Simulation summary

At the PET-OMat-S (machine-learned potential) level, MnWSi2 [Amm2] shows an atomic volume of 13.1 Å³ per atom. In experiments on Sc2Si2O7 (C2/m), the volume is 11.47 Å³/atom (diffraction). According to PET-OMat-S+D3(BJ) (machine-learned potential), thortveitite (Sc2Si2O7) [C2/m] has an atomic volume of 11.6 Å³ per atom. At the PET-MAD-S 1.6 (machine-learned potential) level, Ag3ClF2 [I4/mmm] shows an atomic volume of 17.3 Å³ per atom. According to r²SCAN, C2 Hf3 Si2 Zr1 [Pm, No. 6] has an atomic volume of 14.3 Å³ per atom. At the GGA-PBEsol level, ordered Sn₀.₇₅Si₀.₂₅ [P4̄m2, No. 115] shows an atomic volume of 30.9 Å³ per atom. According to rSCAN, AlGaP2 [P-4m2] has an atomic volume of 20.5 Å³ per atom. At the PET-MAD-S 1.6 (machine-learned potential) level, Na9 P1 Sb2 [Immm, No. 71] shows an atomic volume of 24.3 Å³ per atom. At the SevenNet-0+D3(BJ) (machine-learned potential) level, Bi1 I2 La1 O2 [P4mm, No. 99] shows an atomic volume of 25.2 Å³ per atom. According to GGA-PBE, Co1 Ge1 Ni1 Si1 [P2₁, No. 4] has an atomic volume of 12.1 Å³ per atom. At the r²SCAN level, Ba1 O12 Pb1 Sn4 Sr2 [I4/mmm, No. 139] shows an atomic volume of 13.7 Å³ per atom. At the GGA-PBE level, Al1 Mn2 Zn1 [P4/mmm, No. 123] shows an atomic volume of 13.3 Å³ per atom. According to PET-OMat-S (machine-learned potential), ordered Si₀.₅Ge₀.₅C₇ [Imm2, No. 44] has an atomic volume of 7.1 Å³ per atom. According to DFT-LDA, Ni4GeSi3 [Pm] has an atomic volume of 11.8 Å³ per atom. According to MACE-MPA-0 (machine-learned potential), C1 Hf1 N1 Ti1 [R3̄m, No. 166] has an atomic volume of 11.1 Å³ per atom. According to GGA-PBE, CuAu-ordered In₀.₅Ga₀.₅P [P4̄m2, No. 115] has an atomic volume of 23.5 Å³ per atom. According to PET-MAD-S 1.6 (machine-learned potential), TiTaGe2Si2 [F222] has an atomic volume of 15.0 Å³ per atom. According to GGA-PBEsol, C4 Ge1 Si4 Sn7 [Cm, No. 8] has an atomic volume of 18.3 Å³ per atom. At the MACE-MPA-0 (machine-learned potential) level, In3AlN4 [Pm] shows an atomic volume of 14.6 Å³ per atom. According to DFT-LDA, Ta₂N (ditantalum nitride) [P3̄1m, No. 162] has an atomic volume of 12.9 Å³ per atom. At the GGA-PBEsol level, Li2NaHg [Fm-3m] shows an atomic volume of 19.8 Å³ per atom. At the GGA-PBE level, cubic SrHfO3 [Pm-3m] shows an atomic volume of 14.4 Å³ per atom. At the GGA-PBEsol level, Al2 Ni1 Pt1 [Pmn2₁, No. 31] shows an atomic volume of 13.6 Å³ per atom. According to PET-OMat-S (machine-learned potential), Cs1 H1 K2 Te1 [P4/mmm, No. 123] has an atomic volume of 35.8 Å³ per atom. At the rev-vdW-DF2 level, ordered Sb₂Se₁.₅Te₁.₅ [Cm, No. 8] shows an atomic volume of 30.0 Å³ per atom. According to PET-OMAD-S (machine-learned potential), Cs4 Ge1 I12 Sn1 [R3̄m, No. 166] has an atomic volume of 41.3 Å³ per atom. According to RPBE+D3, Cl2 Li1 Na1 O8 [Amm2, No. 38] has an atomic volume of 13.4 Å³ per atom. According to r2SCAN+D3(BJ), Hf1 Se4 Sn1 [P2/m, No. 10] has an atomic volume of 25.9 Å³ per atom. According to EAM (force field), WMo [Cmme] has an atomic volume of 15.8 Å³ per atom. According to r2SCAN+D3(BJ), Tl2Al2SSe3 [P3m1] has an atomic volume of 26.9 Å³ per atom. Experiment gives RuO2 (P42/mnm) a volume of 10.46 Å³/atom (diffraction). At the SevenNet-0 (machine-learned potential) level, RuO2 [P42/mnm] shows an atomic volume of 10.8 Å³ per atom. According to PET-OMat-S (machine-learned potential), As12 Fe2 Ir2 La1 [C2/m, No. 12] has an atomic volume of 18.1 Å³ per atom. At the GGA-PBEsol level, Ge1 Hf1 O8 Ti1 Zr1 [P2, No. 3] shows an atomic volume of 12.5 Å³ per atom.